Calculated properties

crystal & symmetry & lab value & functional & result \\
\hline
Nb5As4 & I4/m & - & r2SCAN & electronic DOS at the Fermi energy 0.34 per eV per atom \\
Y4SiTe3 & Cmmm & - & r2SCAN+rVV10 & Y 4d electron count per atom (filled states) 2.1; band center ε_4d − E_F of occupied Y states -3.13 eV; Si 3p electron count per atom (filled states) 3.3; band center ε_3p − E_F of occupied Si states -2.07 eV; Te 5s electron count per atom (filled states) 1.6; band center ε_5s − E_F of occupied Te states -12.56 eV \\
(HCl)(HI) & Cm & - & r2SCAN+rVV10 & E_hull 19 meV/atom; cohesive energy 2.16 eV/atom; crystal density 2.86 g/cc; formation energy with SOC -0.292 eV/atom \\
quaternary Heusler MnFeNiGa & F-43m & saturation moment per atom = 0.8625 μB (5 K, SQUID magnetometry) & r2SCAN & μ_0M_s 0.95 T; spin polarization of the density of states at the Fermi level -18 % \\
La2Rh3AgAs4 & P-4m2 & - & r2SCAN & interband ε_2 averaged over 800–2500 nm 28 \\
Mg2Ni4Si3 & Cmce & - & r2SCAN & Drude plasma energy ħΩ_p 3.92 eV; Fermi-surface rms average of v_F 4.18 ×10⁵ m/s; interconnect figure of merit ρλ 14.6 ×10⁻¹⁶ Ω m²; ω_p,min 3.54 eV; Drude plasma energy (maximum over directions) 4.32 eV; resistivity × MFP along the best axis 12.5 ×10⁻¹⁶ Ω m² \\
La2AgSn2 & C2/m & - & r2SCAN & Fermi-level density of states g(E_F) in the presence of SOC 0.37 per eV per atom \\
RhIrBr6 & C2 & - & r2SCAN & electronic band gap at the r2SCAN level without SOC 1.34 eV \\
HgVCl3 & P-1 & - & r2SCAN+U+rVV10 & resistivity–mean free path product along the worst axis 521 ×10⁻¹⁶ Ω m²; spin polarization P of the electric current -30 % \\
RbBa2SbO5 & Immm & - & r2SCAN & E_hull 0.0 meV/atom; cohesive energy 4.72 eV/atom; crystal density 5.82 g/cc; formation energy with SOC -2.317 eV/atom \\
C12H8Cl2N2O5 & Cc & - & r2SCAN+rVV10 & nearest-neighbour H–O distance 0.99 Å; nearest-neighbour H–N distance 1.01 Å; nearest-neighbour C–H distance 1.08 Å; nearest-neighbour C–O distance 1.23 Å; distance between nearest carbon atoms 1.36 Å; nearest-neighbour C–Cl distance 1.72 Å \\
Sc4NiAg3 & P4/mmm & - & r2SCAN & average partial charge on scandium by Bader partitioning 1.52 e; average partial charge on nickel by Bader partitioning -1.67 e; average partial charge on silver by Bader partitioning -1.47 e \\
La3Cu4P4 & Immm & - & r2SCAN & nearest-neighbour Cu–P distance 2.31 Å; nearest-neighbour La–Cu distance 3.09 Å; nearest-neighbour La–P distance 3.12 Å \\
Rb2ZrSiO5 & Pnma & - & r2SCAN & computed band-gap energy 4.24 eV \\
FeTi4Te8 & C2/m & - & r2SCAN+rVV10 & nearest-neighbour Ti–Te distance 2.73 Å; nearest-neighbour Fe–Te distance 2.74 Å \\
Tm6SeO12 & R-3 & - & r2SCAN & nearest-neighbour Se–O distance 1.84 Å; nearest-neighbour Tm–O distance 2.13 Å \\
BaLa2Se4 & Cmcm & - & r2SCAN+rVV10 & c-axis hole mass m_h,c 0.60 m_0; hole effective mass along [010] 4.8 m_0; hole effective mass along a 4.8 m_0 \\
CaSc2Au4In & R-3m & - & r2SCAN & Fermi-level density of states g(E_F) in the presence of SOC 0.31 per eV per atom \\
Sr2ZnAl7 & P-4m2 & - & r2SCAN & Im ε_inter at ħω = 0.5 eV 40; Im ε_inter at ħω = 0.75 eV 33; Im ε_inter at ħω = 1 eV 21; Im ε_inter at ħω = 1.25 eV 19; Im ε_inter at ħω = 1.5 eV 20; Im ε_inter at ħω = 2 eV 32 \\
tetragonal Cs2AgF4 & - & - & r2SCAN & Im ε_inter at ħω = 3 eV 0.35; Im ε_inter at ħω = 5 eV 0.08 \\
MgPt4Zn2Ge & P4/mmm & - & r2SCAN & Ge 4p electron count per atom (filled states) 3.1; band center ε_4p − E_F of occupied Ge states -5.42 eV \\
Ti4AuSiC2 & P-6m2 & - & r2SCAN & average partial charge on titanium by Bader partitioning 1.56 e; average partial charge on gold by Bader partitioning -1.12 e; average partial charge on silicon by Bader partitioning -1.08 e; average partial charge on carbon by Bader partitioning -2.02 e \\
Na3Cr3SnSe8 & R-3m & - & r2SCAN shifted to the HSE06 gap & refractive index for 589 nm light polarised normal to the c axis 3.59; refractive index along the c axis at 589 nm 3.06 \\
Na2SrWF8 & Pmmm & - & r2SCAN+U & absolute value of the spin moment μ_S at the W site (SOC included) 1.02 μ_B; spin contribution to the total magnetic moment with SOC 1.97 μB per formula unit \\